CaLaON [No. 14] by PBE -> energy of formation -2.05 eV per atom
Tm2Ir3Cu [No. 166] by r2SCAN -> volume 16.9 Å³ per atom
ScGeTe [No. 129], no spin by r2SCAN -> energy of formation -0.86 eV per atom
rhombohedral gallium fluoride by r²SCAN+U -> net moment 0.00 μB per atom
CsSnBrCl2 perovskite [No. 123] by r²SCAN+rVV10 -> volume 35.2 Å³ per atom
post-perovskite calcium stannate by HSE06 -> theoretical least direct gap 4.33 eV
LiCoAlF6 [No. 102] by r²SCAN+U -> energy of formation -3.23 eV per atom
K2Pd3Te4 [Fmmm] by r2SCAN -> volume 30.6 Å³ per atom
Li3NbS4 [No. 215] by HSE06 -> theoretical band gap 3.76 eV
Rb2Mo4O13 [No. 12] by r2SCAN -> energy of formation -2.10 eV per atom
indium(I) bromide (InBr) [No. 63] by DD-RSH-CAM with spin-orbit coupling -> theoretical excess of the least direct gap over the band gap by DD-RSH-CAM 0.51 eV
Hf(SeO3)2 [P21/c] by r²SCAN+rVV10 -> theoretical band gap 4.36 eV
Rb4ZrS4 [No. 114] by PBE -> volume 36.0 Å³ per atom
BaCuBS3 [Pnma] by r2SCAN -> theoretical least direct gap 1.67 eV
hexagonal GST [No. 164] by r²SCAN+rVV10 -> density 6.27 g/cm³, energy above competing phases 18 meV/atom, cohesive energy 2.99 eV/atom, states at Fermi level 0.06 per eV per atom [experiment: density 6.441 g/cm³ (trigonal, X-ray density)]
MnHfN2 [I41/amd] by r2SCAN -> density 9.64 g/cm³, energy above competing phases 7 meV/atom, cohesive energy 6.12 eV/atom, states at Fermi level 0.17 per eV per atom
ThFe8Ga4 [No. 139] by r2SCAN -> density 8.57 g/cm³, energy above competing phases 52 meV/atom, cohesive energy 4.40 eV/atom, states at Fermi level 0.37 per eV per atom
BiThO3F [No. 129] by DD-r²SCANH with spin-orbit coupling -> excess of the least direct gap over the band gap by DD-r2SCANH 0.49 eV
YSCl [No. 59] by HSE06 -> theoretical least direct gap 3.90 eV
CuFe2InSe4 [No. 121] by HSE06 -> theoretical least direct gap 2.08 eV
Ruddlesden-Popper barium orthostannate [No. 139] by r²SCAN+rVV10 -> volume 16.2 Å³ per atom [experiment: volume 16.17 Å³/atom (diffraction)]
Sc2BeSi3 [P6/mmm] by r2SCAN -> volume 15.7 Å³ per atom
Cs8Te3 [No. 221] by PBE -> density 3.17 g/cm³, cohesive energy 1.99 eV/atom
Li2MnO2 [No. 164] by r2SCAN -> volume 9.1 Å³ per atom [experiment: volume 9.38 Å³/atom (diffraction)]